First-principles data

| crystal | space group | method | result | experiment |
|---|---|---|---|---|
| Mg2In5Bi | Pbam | PET-MAD-S 1.6 (machine-learned potential) | enthalpy of formation -0.04 eV atom⁻¹ | - |
| AgC4NH3I | P-1, no. 2 | r2SCAN+D3(BJ) | a-axis length 4.600 Å; cell length b 7.644 Å; cell length c 9.219 Å | a = 4.592, b = 7.819, c = 9.325 Å (single crystal, 110 K, single-crystal X-ray diffraction, on the paper's own axes) |